Calculated properties

[r²SCAN+rVV10] Cu2NiMg4 (space group R-3m, no. 166), zinc incorporated on the nickel sublattice, 1 out of 4: density of states within about 0.4 eV of the Fermi level = 0.333 states/eV per atom
[HSE06 hybrid DFT] Sr2SbBr (space group I41/amd, no. 141): calculated band gap = 1.64 eV
[r²SCAN+D3(BJ)] RhFeSe2 (space group P-4m2, no. 115), 2D sheet, number of layers: 1: density of states within about 0.2 eV of the Fermi level = 0.404 states/eV per atom
[vdW-DF2] V5MoFe4 (space group P4/mmm): magnetic moment = 0.27 μB/atom
[HSE06 hybrid DFT] Ca3Mg7Zn2 (space group R-3m), Ag substituting for Zn, 1 in 8 (remark: doubtful: it includes the strain energy of another functional's geometry): substitution energy = -0.23 eV
[rVV10] In2Te5 (space group C2/m, no. 12), neutral tellurium vacancy (next to 4 Te), 35 atoms/cell (remark: doubtful): net spin moment of the cell = 0.301 μB, largest spin moment on one atom = 0.036 μB
[DFT (PBEsol)] CuGd2S2Te2O14 (space group P-1, no. 2), neutral oxygen vacancy (site 1 of 7), 42 atoms/cell: net spin moment of the cell = 30 μB, largest spin moment on one atom = 6.882 μB
[r²SCAN+D3(BJ)-ATM] VRbN2 (space group Fd-3m, no. 227), carbon incorporated on the nitrogen sublattice, 1 out of 16: calculated widest gap near the Fermi level = 0.465 eV, calculated gap between filled and empty levels = 0.000 eV
[DFT (PBEsol)] BiIrSc (space group F-43m, no. 216), (110)-oriented surface, slab thickness = 4.5 Å: surface energy = 1.14 J/m2
[vdW-DF-cx] InZnY2 (space group P4/mmm, no. 123), (110)-oriented surface, slab thickness = 12.7 Å: work function = 3.76 eV
[r2SCAN meta-GGA] Al3Ga2In2Sb7 (space group P1, no. 1), tellurium incorporated on the antimony sublattice (site 3 of 7), 1 out of 14 (remark: doubtful): substitution energy = 0.37 eV
[r2SCAN meta-GGA] Cd5Zn2S7 (space group Cm), neutral Zn vacancy (site 2 of 2), 28-atom cell, from the pure elements: formation energy = 4.63 eV
[HSEsol] KCrO2 (space group P63/mmc), (11-20) surface, 4.6 Å film (remark: not the ground state): largest spin moment on one atom = 2.659 μB
[DFT-LDA] Sb4Se3Te3, Si substituting for Sb (site 2 of 4) in a sheet, 1 in 8 (remark: doubtful): work function = 5.03 eV
[DFT (PBEsol)] Na4H4ClF7 (space group Cm, no. 8): energy of mixing from NaHF2 and NaHCl2 in the Pnnm structure = 19.04 meV/atom
[r2SCAN meta-GGA] Al3ZnBa (space group I4mm, no. 107), neutral zinc vacancy, 45 atoms per supercell, pure elements as reference: formation energy = 1.48 eV
[PET-MAD-S 1.6+D3(BJ) (machine-learned potential)] Sn3S5Se (space group Cm, no. 8): bulk modulus = 39 GPa
[r2SCAN meta-GGA] Ti3Ta2C5 (space group R-3m, no. 166), neutral titanium vacancy (site 2 of 2), 40 atoms per supercell, pure elements as reference: formation energy = 7.70 eV
[SevenNet-0 (machine-learned potential)] HfZrAg2 (space group P4mm): bulk modulus = 104 GPa
[DFT (PBEsol)] Sc3RhNi2Sn3 (space group P-62m): lowest optical phonon at the zone centre (negative if imaginary) = 87.21 cm⁻¹
[HSE06 hybrid DFT] ordered In0.2Ga0.2Al0.6Sb (space group Cm, no. 8), (010)-oriented surface, slab thickness = 4.4 Å: ionization potential = 5.42 eV
[CAM-B3LYP] Al2Y4O9 (space group P21/c, no. 14): calculated widest gap near the Fermi level = 9.243 eV, calculated gap between filled and empty levels = 9.243 eV
[mBEEF] beta-MoB2 (space group R-3m, no. 166), lead incorporated on the molybdenum sublattice, 1 out of 8: density of states within about 0.4 eV of the Fermi level = 0.281 states/eV per atom
[vdW-DF3-opt1] Au2Pt7Sr3 (space group C2/m, no. 12), neutral platinum antisite on the gold site, 36 atoms/cell: density of states within about 0.4 eV of the Fermi level = 0.535 states/eV per atom
[r2SCAN meta-GGA] Co3Pt3Ni2 (space group Immm): density of states within about 0.2 eV of the Fermi level = 0.712 states/eV per atom, spin polarisation near the Fermi level = -69.41 %, largest spin moment on one atom = 2.144 μB
[r2SCAN meta-GGA] ordered In0.25Ga0.75N (space group R3m, no. 160): lattice constant a = 3.269 Å, lattice constant c = 32.28 Å
[PET-OMat-S+D3(BJ) (machine-learned potential)] MgI2 (space group R-3m, no. 166): volume = 33.5 Å³/atom [experiment: MgI2 (P-3m1): volume = 34.18 Å³/atom (150 K, diffraction)]
[PBEsol+DMFT] PdPtCoV (space group I-4m2, no. 119), (100)-oriented surface, slab thickness = 5.6 Å: largest lasting moment of a d shell in the paramagnet = 1.665 μB, largest instantaneous moment of a d shell = 2.465 μB, mass enhancement of the quasiparticles = 2.472
[r²SCAN+D3(BJ)] RhCaSiN (space group P4/nmm, no. 129), (100)-oriented surface, slab thickness = 3.9 Å: ionization potential = 3.45 eV
[AM05] Al2Ru (space group I4/mmm, no. 139), bismuth incorporated on the aluminum sublattice, 1 out of 18 (remark: doubtful: it includes the strain energy of another functional's geometry): substitution energy = 3.35 eV
[optB88-vdW] Al3PdIr2Zr3 (space group P-62m, no. 189), (10-10)-oriented surface, slab thickness = 18.5 Å: work function = 3.67 eV
[r2SCAN meta-GGA] Co6Nb2Ta5 (space group R-3m, no. 166): density of states within about 0.4 eV of the Fermi level = 0.972 states/eV per atom